Computed values

## hexagonal close-packed Ni
DFT-PBEsol results
net magnetic moment μ: 0.64 μ_B/atom
lab value: Ni (Fm-3m): saturation moment per atom = 0.6 μB (bulk)

## Sr₂Pt₄SnGeSi₂ [P4̄m2], (1+1) SL
MN15-L results
remark: doubtful: the cells may differ in a second way, such as a distortion that only some of them made, so their differences needn't come from the stated change
density of states within about 0.4 eV of the Fermi energy: 0.432 states/eV per atom

## ZrRu2SiGe [Pmmn], 2 + 2 superlattice
DFT-HSE06 results
remark: doubtful: the k-mesh, or the interpolation on it, may be too coarse
density of states within about 0.4 eV of the Fermi energy: 0.287 states/eV per atom

## PtAlIn [P4/mmm], (2+2) SL
DFT-PBEsol results
ΔHf: -0.66 eV atom⁻¹

## ZnGa2Se4 [P-42m]
DFT-r2SCAN results
ΔHf: -0.76 eV atom⁻¹

## MoFeIr₂ [P4/mmm]
optPBE-vdW results
average volume per atom: 13.9 Å3/atom

## TaNbCo₃Ru [P2/m], (1+1) SL
DFT-PBEsol results
theoretical density: 11.80 g/cc
mean distance to the closest neighbouring atom: 2.509 angstrom
cell parameter a: 4.838 angstrom
b-axis length: 4.741 angstrom
cell length c: 6.772 angstrom
interaxial angle β in the conventional cell: 91.70 deg

## ZrSe₂ [R3m]
r2SCAN+rVV10 results
B0: 36 GPa

## Pd6AlIn [Fm-3m], 1 + 1 superlattice
r2SCAN+rVV10 results
remark: doubtful: it includes the strain energy of another functional's geometry
ΔHf: -0.52 eV atom⁻¹

## SrO₂ [C2/c]
RPA@r2SCAN results
ΔHf: -2.16 eV atom⁻¹
lab value: SrO2 (I4/mmm): formation enthalpy = -153.6 kcal/mol (298 K)

## IrSnS [P21/c]
r2SCAN+SOC results
directionally averaged hole effective mass (harmonic mean): 0.365 m₀

## NbCoNi₄ [F4̄3m]
MS-B86bl results
remark: doubtful: it includes the strain energy of another functional's geometry
ΔHf: -0.20 eV atom⁻¹

## Ti2AlO [P63/mmc]
r2SCAN+D3(BJ) results
density of states within about 0.4 eV of the Fermi energy: 0.563 states/eV per atom

## CuHg₂GaS₄ [I4̄2m]
DFT-r2SCAN results
ΔHf: -0.44 eV atom⁻¹

## ordered Cr₅Sn₀.₅Ge₀.₅ [Cmmm], (1+1) SL
PET-OMat-S (machine-learned potential) results
Voigt–Reuss–Hill shear modulus: 91.26 GPa
E_Hill: 236.3 GPa
VRH Poisson's ratio: 0.295
polycrystalline longitudinal elastic wave velocity vl: 6.290 km/s
polycrystalline transverse sound velocity: 3.393 km/s
Debye temperature from elastic constants: 487.0 K

## PtGe₂ [Pnnm]
DFT-PBEsol results
average volume per atom: 17.4 Å3/atom
lab value: volume = 17.39 Å³/atom (diffraction)